We ran HSE on La2TaSbO8 (I-4) and found that its calculated least direct gap is 5.32 eV, its density is 6.91 g/cm³ and its energy above competing phases is 34 meV/atom.

We ran r²SCAN on the barium magnesium zinc arsenide BaMgZnAs₂ (I4̄m2) and found that its formation energy is -1.0 eV per atom.

We ran GGA-PBE on V6GaAl (Pm-3) and found that its largest atomic moment is 0.18 μB, its magnetisation is 0.17 T, its size of the spin polarisation at Fermi level is 13 % and its lead of parallel spins over the best other order is 1 meV per magnetic atom.

When intermetallic ScMnAl (Imma) is calculated with r²SCAN, the density is 3.99 g/cm³, the energy above competing phases is -1 meV/atom, the cohesive energy is 4.01 eV/atom and the states at Fermi level is 0.76 per eV per atom.

We ran GGA-PBE on NaHCl2 (R-3m) and found that its shear modulus is 4.2 GPa and its Young's modulus is 12 GPa.

When zinc-blende MgSe (F-43m) is calculated with G₀W₀@r2SCAN, before the exciton, the calculated band gap by G0W0, before the exciton is 4.63 eV.

We ran r²SCAN on intermetallic TiZn₂ (P6/mmm) and found that its net magnetic moment is 0.0 μB per atom.

When CaPtO3 (Cmcm) is calculated with vdW-DF3-opt2, the formation energy is -1.8 eV per atom.

We ran r2SCAN+rVV10 on inverse spinel FeGa₂O₄ (Imma) and found that its density is 5.96 g/cm³, its energy above competing phases is 56 meV/atom, its cohesive energy is 5.09 eV/atom and its states at Fermi level is 0.10 per eV per atom.

We ran r²SCAN on the lutetium yttrium hydride LuY₂H₄ (P3̄m1) and found that its net magnetic moment is 0.2 μB per atom.

We ran r²SCAN on Ba1 Ga1 H1 Si1 (P3̄m1) and found that its density is 4.69 g/cm³ and its cohesive energy is 3.49 eV/atom.

When the sodium yttrium vanadium oxide NaYVO₄ (P4̄2₁m) is calculated with HSE, the formation energy is -2.9 eV per atom.

When rubidium molybdate (Fddd) is calculated with r²SCAN, the formation energy is -2.3 eV per atom. As measured, Rb2MoO4 (C2/m) has a formation enthalpy of -1493.7 kJ/mol.

We ran r²SCAN on Li2MgSi (F-43m) and found that its density is 1.71 g/cm³, its energy above competing phases is 10 meV/atom and its cohesive energy is 2.65 eV/atom.

We ran r2SCAN+rVV10 on RbTlSe (P-43m) and found that its net magnetic moment is 0.0 μB per atom.

When the silver palladium chromium fluoride AgPdCrF₆ (F4̄3m) is calculated with r2SCAN+U, the largest atomic moment is 2.47 μB, the magnetisation is 0.44 T and the lead of parallel spins over the best other order is 24 meV per magnetic atom.

When intermetallic CsRb₂Au₃Bi₂ (R3̄m) (temperature: 300, doping: 20) is calculated with r²SCAN, the complexity factor with 10²⁰ electrons per cm³ at 300 K is 1.7, the ratio of the best axis's peak power factor with electrons at 300 K to the worst axis's at that doping is 3.1, the complexity factor with 10²⁰ holes per cm³ at 300 K is 5.6 and the ratio of the best axis's peak power factor with holes at 300 K to the worst axis's at that doping is 1.4.

We ran r²SCAN on KAlO2 (Cmce) and found that its net magnetic moment is 0.0 μB per atom.

When LaF3 (P63/mmc) is calculated with r2SCAN+rVV10, the volume is 14 Å³ per atom. When LaF3 (P63/mmc) is measured, the volume is 13.70 Å³/atom (diffraction).

When BaHfS3 (P63/mmc) is calculated with r2SCAN+rVV10, the formation energy is -2.1 eV per atom.

When Bi1 Ca1 N1 O4 (Cm) is calculated with HSE, the net magnetic moment is 0.0 μB per atom.

We ran GGA-PBE on the cesium lanthanum chloride Cs₃LaCl₆ (P2₁/c) and found that its net magnetic moment is 0.0 μB per atom.

When intermetallic Au₂GaAl (P2₁/m) is calculated with r²SCAN, the volume is 18 Å³ per atom.

We ran GGA-PBE on the cesium silver chloride CsAgCl₃ (I4/mmm) and found that its volume is 30 Å³ per atom. Experiment gives it a volume of 28.23 Å³/atom (diffraction).

When the potassium ruthenium oxide K₃RuO₄ (I4̄2m) is calculated with r²SCAN, the density is 3.07 g/cm³, the energy above competing phases is 71 meV/atom and the cohesive energy is 3.94 eV/atom.

When intermetallic HoCoGa₅ (P4/mmm) is calculated with GGA-PBE, the density is 7.85 g/cm³, the energy above competing phases is -8 meV/atom and the states at Fermi level is 0.30 per eV per atom.

We ran HSEsol on CsSnBrCl2 (P4/mmm) and found that its volume is 35 Å³ per atom.

We ran r2SCAN+rVV10 on tetragonal CsAuBr3 perovskite (I4/mmm) and found that its net magnetic moment is 0.0 μB per atom.

When a (110)-oriented surface of B2 YIn is calculated with r²SCAN, the work function is 3.7 eV.

When As2 Li2 Si1 (I4̄2d) is calculated with r2SCAN+rVV10, the net magnetic moment is 0.0 μB per atom.

We ran r2SCAN+rVV10 on Br4 F2 Hf1 Zr1 (P2/m) and found that its volume is 25 Å³ per atom.

When the titanium palladium germanide TiPdGe (P2₁/m) is calculated with r²SCAN, the bulk modulus is 165 GPa.